Q: What does r2SCAN+rVV10 give for Ni₂SiTe₂ (P6₃/mmc)?
A: The cell volume per atom is 19.9 Å³ per atom.

Q: What does r2SCANh give for Ag₁₆BiAl₁₅Se₈S₂₄ (P1)?
A: The cell volume per atom is 22.4 Å³ per atom.

Q: What does r2SCAN give for TaMoB₂ (Amm2)?
A: The cell volume per atom is 10.8 Å³ per atom.

Task: estimate the PBEsol result for TiAsTe (Immm).
Answer: cell volume per atom 19.5 Å³ per atom
Experiment gives it a volume of 20.00 Å³/atom (153 K, diffraction).

Q: What does r2SCAN give for ErVO₄ (I4₁/a)?
A: The cell volume per atom is 11.5 Å³ per atom.
In experiments on ErVO4 (I41/amd), the volume is 13.17 Å³/atom (diffraction).

Q: What does optB86b-vdW give for PdSeO4 (C2/c)?
A: The cell volume per atom is 15.0 Å³ per atom.

Q: What does HSE06+D3 give for Zr₃Te₂S₄ (P3̄m1)?
A: The cell volume per atom is 23.4 Å³ per atom.

Q: What does r2SCAN give for Ba₈Ca₃Nb₅O₂₄ (I4/mmm)?
A: The cell volume per atom is 14.9 Å³ per atom.

Task: estimate the r2SCAN+rVV10 result for Zn₃Al₂Te₆ (C2).
Answer: cell volume per atom 29.5 Å³ per atom

Task: estimate the r2SCAN result for AgSc16W15N48 (P1).
Answer: cell volume per atom 11.6 Å³ per atom

Q: What does r2SCAN give for Mg₂Mn₃O₈ (C2/m)?
A: The cell volume per atom is 10.0 Å³ per atom.

Q: What does r2SCAN give for SrTi₂O₅ (Cmcm)?
A: The cell volume per atom is 12.2 Å³ per atom.
As measured, SrTi2O5 (Cmm2) has a volume of 24.65 Å³/atom (diffraction).

Task: estimate the r2SCAN result for FePt8 (I4/mmm).
Answer: cell volume per atom 15.0 Å³ per atom

Q: What does r2SCAN give for CaNi2Si3 (C2/m)?
A: The cell volume per atom is 14.5 Å³ per atom.

Task: estimate the r2SCAN result for Y2MnIr3 (P63/mmc).
Answer: cell volume per atom 17.8 Å³ per atom

Task: estimate the r2SCAN+rVV10 result for Ga3O3N (R-3m).
Answer: cell volume per atom 10.2 Å³ per atom

Q: What does r2SCAN+rVV10 give for ilmenite-type TiSnO₃?
A: The cell volume per atom is 15.2 Å³ per atom.

Task: estimate the r2SCAN result for TaMo₅ (C2/m).
Answer: cell volume per atom 16.0 Å³ per atom

Q: What does r2SCAN give for LiIr2Zn4 (I4/mmm)?
A: The cell volume per atom is 14.8 Å³ per atom.

Q: What does r2SCAN+rVV10 give for Pb31CoSe32 (P4/mmm)?
A: The cell volume per atom is 28.6 Å³ per atom.

Q: What does r2SCAN+U give for Mg₂Fe₂Ti₂VO₄(PO₄)₅ (P1)?
A: The cell volume per atom is 12.3 Å³ per atom.

Q: What does r2SCAN give for CuTa₃O₈ (P2₁/c)?
A: The cell volume per atom is 11.6 Å³ per atom.

Task: estimate the r2SCAN result for Ti₅Ga₄ (P6₃/mcm).
Answer: cell volume per atom 16.0 Å³ per atom
As measured, it has a volume of 16.21 Å³/atom (diffraction).

Task: estimate the HSE06 result for CuAlTeSe (Cc).
Answer: cell volume per atom 24.7 Å³ per atom

Task: estimate the r2SCAN result for HfTaCN (P4/mmm).
Answer: cell volume per atom 11.4 Å³ per atom

Task: estimate the r2SCAN+rVV10 result for ZnSbO₂Cl (P2₁/m).
Answer: cell volume per atom 16.1 Å³ per atom

Q: What does r2SCAN+D4 give for monoclinic GeP (C2/m)?
A: The cell volume per atom is 21.5 Å³ per atom.
Measurements on it find a volume of 20.75 Å³/atom (90 K, diffraction).

Task: estimate the r2SCAN result for Be₂Ge₂AsP₃ (C2).
Answer: cell volume per atom 18.1 Å³ per atom

Task: estimate the HSE06 result for Ca₄Sb₂Te (I4̄2d).
Answer: cell volume per atom 30.5 Å³ per atom

Task: estimate the r2SCAN result for PdV47N24 (Cm).
Answer: cell volume per atom 10.4 Å³ per atom

Q: What does r2SCAN give for Sm₂Mn₂O₇ (Fd3̄m)?
A: The cell volume per atom is 11.5 Å³ per atom.

Task: estimate the r2SCANh result for Mg₈HgCd₃Zn₄S₁₆ (I4̄m2).
Answer: cell volume per atom 22.4 Å³ per atom